crystal  symmetry  system  functional  remark  result  experiment
NaAlS2  P-4m2  -  PBEsol  doubtful  directionally averaged hole effective mass (harmonic mean) 1.324 mₑ  -
MnGa2Sn6  P-62m  -  MACE-MPA-0 (machine-learned potential)  not the ground state  lowest optical phonon frequency at Γ (imaginary shown as negative) 30.49 cm-1  -
NbCoPd  Imm2  -  HSE06  doubtful  calculated bandgap 0.00 eV  -
NiAs-type AlP  P63/mmc  -  LDA  -  D(E) averaged from about 0.2 eV below to about 0.2 eV above EF 0.183 states/eV per atom; mean magnitude of the group velocity on the Fermi surface 5.836 10⁵ m/s  -
Sc3InO6  R-3  -  AM05  -  volume 12.3 Å3/atom  -
AgNiP  F-43m  -  PBEsol  -  C44 20.01 GPa; Hill-averaged Poisson ratio 0.410; longitudinal acoustic velocity (polycrystalline average) 4.865 km/s; transverse sound velocity vt of the polycrystalline aggregate 1.897 km/s; Debye temperature from elastic constants 261.9 K  -
NbSn3S7Se  P3m1  -  LDA  doubtful: it includes the strain energy of another functional's geometry  ΔHf -0.62 eV atom⁻¹  -
Pb4Se2STe  Cmmm  -  r2SCAN-L  doubtful: the cell and its end members may not have kept one structure  energy of mixing ΔE_mix (reference states: Pb4Se3Te and Pb4S3Te, both in space group Cmmm) -7.699 meV per atom  -
ordered In1.5Ga0.5Se3  R3  -  r2SCAN  -  lowest optical phonon frequency at Γ (imaginary shown as negative) 48.23 cm-1  -
rock-salt NaBr  -  +3.38% shear strain between [110] and [001]  HSE06  -  calculated minimum direct energy gap 5.267 eV; elastic strain energy 0.985 meV per atom; shear stress σs 0.347 GPa  unstrained NaBr (Fm-3m): band gap = 7.1 eV
Ti4FeNi  P4/mmm  -  HSE06  -  lowest optical phonon frequency at Γ (imaginary shown as negative) 108.7 cm-1  -
chalcopyrite AgAlSe2  I-42d  -  LDA  -  volume 23.3 Å3/atom  volume = 23.83 Å³/atom (diffraction)
perovskite BiInO3  Pna21  -  SevenNet-l3i5 (machine-learned potential)  -  volume 14.6 Å3/atom  volume = 13.99 Å³/atom (diffraction)
TiGeO4  I41/a  -  r2SCAN  -  crystal density 5.394 g/cm3; mean distance to the closest neighbouring atom 1.806 Å; unit-cell parameter a 4.692 Å; cell length c 10.32 Å; average distance from Ti to its 8 nearest neighbors 2.108 Å  -
MoZnAl2  I-4m2  -  WC  -  ΔHf -0.27 eV atom⁻¹  -
BaSbO3  R-3  -0.75% biaxial strain in the (11-20) plane  SevenNet-0 (machine-learned potential)  -  elastic strain energy 1.047 meV per atom; mean in-plane stress (negative in compression) -1.406 GPa  -
Ti3AuN  Pm-3m  +3% biaxial strain in the (001) plane, other dimensions held  r2SCAN+D3(BJ)-ATM  -  magnetic moment per atom 0.22 μB/atom  -
Sc3Si5  P-62m  -  PBEsol  -  electrical resistivity at 300 K 34.8 μΩ·cm  -
AlPSnS  P3m1  -  HSE06+D3  -  volume 24.8 Å3/atom  -
MoPtNi2  Pmm2  -  PBEsol  -  lowest optical phonon frequency at Γ (imaginary shown as negative) 119.9 cm-1; electron mean free path λ (300 K) 6.683 nm  -
Li4Mg3ZnAs4  P-43m  -  PBEsol  doubtful  low-frequency dielectric constant 14.2  -
RbK2H2F  I4/mmm  -  r2SCAN  without LO-TO splitting  ω_max(Γ) 760 cm-1  -
K4PdP2S8  P-1  -  r2SCAN+rVV10  -  ΔHf -1.06 eV atom⁻¹  -
Rb2CuAuC4  Pmmm  at 0.5 GPa  MACE-MPA-0 (machine-learned potential)  -  volume 24.5 Å3/atom  -